Calculated properties

Crystal & Space group & Case & Method & Remark & Result & measured \\
\hline
hexagonal Y$_2$O$_3$ & P-3m1, No. 164 & uniaxially strained by -3.6% along [1-100] & DFT-HSE06 & - & calculated E$_{gap}$ 5.80 eV & unstrained Y2O3 (cubic, Ia-3): band gap 5.6 eV \\
In$_2$Hf$_2$O$_7$ & C2/m, No. 12 & cell parameters taken from Ga$_2$Hf$_2$O$_7$ & DD-RSH-CAM & - & calculated lowest direct band-gap energy E$_{dir}$ 4.364 eV & - \\
Cs$_2$ZnGeSe$_4$ & P4/nbm, No. 125 & - & DFT-PBEsol & - & average volume per atom 30.1 Å^3/atom & - \\
MnPdNi & C2/m, No. 12 & at 5 GPa & DFT-r2SCAN & - & cell length a 9.329 Å; b 2.792 Å; unit-cell edge length c 6.333 Å; mass per unit volume 9.387 g/cm3; nearest-neighbor distance averaged over all atoms 2.511 Å; shortest center-to-vertex distance in the Mn coordination polyhedron 2.464 Å & - \\
ZrV$_2$Te$_4$ & C2/m, No. 12 & - & DFT-PBEsol & - & cell length a 14.26 Å; b 3.843 Å; unit-cell edge length c 6.896 Å; mass per unit volume 7.025 g/cm3; nearest-neighbor distance averaged over all atoms 2.736 Å; conventional unit cell angle β 118.4 degrees & - \\
Hf$_3$Co$_6$B$_3$Si$_2$Ge & Fmm2, No. 42 & under biaxial strain of -2.25% in the (001) plane, other dimensions fixed & r2SCAN+rVV10+SOC & - & electronic density of states near the Fermi level (within about 0.4 eV) 0.422 states/eV per atom; strain-induced change in total energy 21.08 meV per atom; average in-plane stress (tensile positive) -13.71 GPa & - \\
Y$_4$BSeS$_2$ & Imma, No. 74 & Imma ordering, 62% unlike pairs & DFT-r2SCAN & - & electronic density of states near the Fermi level (within about 0.4 eV) 0.308 states/eV per atom; E − E(Cmmm ordering) 99.92 meV per atom & - \\
Ti$_5$Mo$_4$Ru & P4/mmm, No. 123 & - & r2SCAN+rVV10 & - & average volume per atom 15.3 Å^3/atom & - \\
Cu$_2$InAlSe$_4$ & Fmm2, No. 42 & - & DFT-HSE06 & - & calculated E$_{gap}$ 1.21 eV & - \\
Hg$_3$MgS$_2$Se$_2$ & Cmm2, No. 35 & - & DFT-r2SCAN & - & optical absorption threshold at 10 per micron 2.125 eV; reflectance R at λ = 589 nm 26.43 %; n at 589 nm 3.040; n at 193 nm 2.117; imaginary part of the refractive index at 193 nm 1.377 & - \\
CsBiS$_2$ & R3m, No. 160 & - & DFT-r2SCAN & - & average volume per atom 30.8 Å^3/atom & - \\
Ga$_2$BAs$_2$Sb & P3m1, No. 156 & - & DFT-r2SCAN & - & mass per unit volume 5.451 g/cm3; nearest-neighbor distance averaged over all atoms 2.320 Å; cell length a 3.894 Å; unit-cell edge length c 19.57 Å; mean B-site bond distance (CN = 4) 2.291 Å & - \\
VAl$_2$Fe & Cmme, No. 67 & - & RPA@PBEsol & doubtful: it includes the strain energy of another functional's geometry & enthalpy of formation -0.11 eV atom⁻¹ & - \\
Ti$_2$PtAl$_3$ & P6$_3$/mmc, No. 194 & - & MS-B86bl & doubtful & net magnetic moment μ 0.36 μB per atom & - \\
NiAs-type AlAs & - & under biaxial strain of -2% in the (0001) plane & GFN1-xTB (tight binding) & doubtful: it relaxed to a cell whose proportions differ from the given one's by over 8% & strain-induced change in total energy 6.885 meV per atom; average in-plane stress (tensile positive) -3.073 GPa & - \\
Ge-I & - & - & PET-OMat-S (machine-learned potential) & - & average volume per atom 24.0 Å^3/atom & volume 22.63 Å³/atom (diffraction) \\
Nb$_2$Os & P-3m1, No. 164 & - & DFT-r2SCAN & - & average volume per atom 16.4 Å^3/atom & - \\
InNbP2O8 & C2/m & at 6 GPa & DFT-r2SCAN & doubtful: the result may have an error that comes from the set-up or the analysis & reflectance R at λ = 589 nm 5.103 %; n at 589 nm 1.564; imaginary part of the refractive index at 589 nm 0.135 & - \\
CaNiPt3S5O3 & Cm & - & DFT-r2SCAN & not the ground state & calculated E$_{gap}$ 0.43 eV & - \\
Nb3Mn5Co3Zn & P3m1 & -0.75% uniaxial strain along [0001] & DFT-PBEsol & - & average volume per atom 12.2 Å^3/atom & - \\
Pd$_6$Si & P4/mmm, No. 123 & - & DFT-r2SCAN & - & K$_0$ 178 GPa & - \\
Sn$_4$C$_2$TeSe & P-6m2, No. 187 & at 9 GPa & DFT (LDA) & - & average volume per atom 17.8 Å^3/atom & - \\
LiAgGa$_2$Se$_4$ & I-4, No. 82 & - & r2SCAN+D3(BJ) & - & m$_h$* (harmonic average over directions) 0.491 m0 & - \\
ZrSnS2Se2 & Cm & +3% biaxial strain in the (010) plane & DFT-r2SCAN & - & strain-induced change in total energy 10.92 meV per atom; average in-plane stress (tensile positive) 2.171 GPa & - \\